{"compound": "IrSn2", "space_group": "Fm-3m", "method": "rev-vdW-DF2", "calculated band gap [eV]": 0.00, "measured": "band gap = 0 eV (a metal, no gap)"}
{"compound": "USrO4", "space_group": "R-3m", "method": "optB88-vdW", "orientationally averaged effective hole mass (harmonic average) [mₑ]": 1.483}
{"compound": "Kr", "space_group": "Im-3m", "method": "vdW-DF3-opt1", "energy relative to fcc [meV atom⁻¹]": 6.99}
{"compound": "VW3S7Te", "space_group": "P3m1", "method": "rVV10", "bulk modulus B_0 [GPa]": 56}
{"compound": "PbRhO3", "space_group": "P63/mmc", "method": "HSE", "atomic volume [Å³/atom]": 13.3}
{"compound": "TiMnAu4Zn2", "space_group": "P4/mmm", "method": "r²SCAN", "density of states N(E) averaged over approximately E_F ± 0.2 eV [states/eV per atom]": 0.509, "DOS spin polarization near E_F [%]": -4.12, "maximum atom-resolved spin moment [μ_B]": 4.176}
{"compound": "NaScS2", "space_group": "R-3m", "method": "SevenNet-0+D3(BJ) (machine-learned potential)", "atomic volume [Å³/atom]": 19.4}
{"compound": "Ca3HfMoO7", "space_group": "I4mm", "method": "GGA-PBEsol", "density of states N(E) averaged over approximately E_F ± 0.4 eV [states/eV per atom]": 0.246}
{"compound": "AuPd3", "space_group": "Cmmm", "system": "at p = 3 GPa", "method": "OFR2", "atomic volume [Å³/atom]": 15.0}
{"compound": "Pb2B2SiO7", "space_group": "P-421m", "method": "DFT-LDA", "remark": "doubtful: it includes the strain energy of another functional's geometry", "formation energy from the elements [eV/atom]": -2.34}
{"compound": "C8H8N2S2", "space_group": "C2/c", "system": "at p = 3 GPa", "method": "HSE06+D3", "remark": "doubtful", "orientationally averaged effective hole mass (harmonic average) [mₑ]": 1.650}
{"compound": "phosphorus", "space_group": "R-3m", "system": "at p = 2 GPa", "method": "r2SCAN+D3(BJ)", "atomic volume [Å³/atom]": 22.1, "measured": "P (Cmce) at ambient pressure: volume = 19.03 Å³/atom (293 K, diffraction)"}
{"compound": "LuB2C2", "space_group": "P4/mbm", "method": "optB88-vdW", "remark": "doubtful: it includes the strain energy of another functional's geometry", "formation energy from the elements [eV/atom]": -0.50}
{"compound": "demicheleite-(Cl) (bismuth sulfide chloride)", "method": "PBE0@PBE", "calculated band gap [eV]": 3.19, "measured": "band gap = 1.89 eV (SbSI type)"}
{"compound": "BaSr2CaMg4Co4Cd8", "space_group": "I4/mmm", "method": "GGA-PBEsol", "formation energy from the elements [eV/atom]": 0.02}
{"compound": "PbZnS2", "space_group": "I-42d", "method": "SCAN", "remark": "doubtful: it includes the strain energy of another functional's geometry", "formation energy from the elements [eV/atom]": -0.64}
{"compound": "Tl2Sc2Bi2S", "space_group": "I4/mmm", "method": "r2SCAN-L", "density of states N(E) averaged over approximately E_F ± 0.2 eV [states/eV per atom]": 0.195}
{"compound": "Fe3Ge", "space_group": "Fm-3m", "method": "r²SCAN", "net magnetization [μ_B/atom]": 1.79, "measured": "saturation moment per atom = 1.323 μB (saturation magnetisation)"}
{"compound": "Ni3Sb", "space_group": "P63/mmc", "system": "at p = 10 GPa", "method": "MS1", "atomic volume [Å³/atom]": 11.8, "measured": "Ni3Sb (Pmmn) at ambient pressure: volume = 13.02 Å³/atom (diffraction)"}
{"compound": "SrTiF6", "space_group": "Fm-3m", "method": "HSE", "calculated band gap [eV]": 7.08}
{"compound": "B1 neptunium antimonide", "method": "MS-PBEl", "net magnetization [μ_B/atom]": 1.97}
{"compound": "Ga4AlP2As3", "space_group": "Imm2", "method": "HSE", "calculated min. direct gap [eV]": 2.041}
{"compound": "In6Te2S", "space_group": "C2/m", "method": "GGA-PBEsol", "density of states N(E) averaged over approximately E_F ± 0.2 eV [states/eV per atom]": 0.328}
{"compound": "SrRu2Se6", "space_group": "P-31m", "method": "DFT-LDA", "atomic volume [Å³/atom]": 22.3}